When tetragonal Fe2B (space group I4/mcm) is calculated with PBEsol+SOC, the D(E) averaged from about 0.4 eV below to about 0.4 eV above EF is 0.823 states/eV per atom, the largest atomic spin magnetic moment is 1.891 μ_B and the maximum absolute local orbital moment is 0.048 μ_B. In the lab, it shows an ordered moment of 1.9 μB (tetragonal CuAl2-type, for Fe).
When trigonal Ni2AuSn2 (space group P3m1) is calculated with DFT (LDA), the formation energy per atom is -0.27 eV/atom.
When monoclinic SnGeSi (space group C2/m) is calculated with GFN1-xTB (tight binding), the volume per atom is 25.7 Å³/atom.
When rhombohedral Ni6In5Sn (space group R32) is calculated with MACE-MPA-0 (machine-learned potential), the polycrystalline transverse sound velocity is 1.740 km/s and the θD from the mean sound velocity is 222.9 K.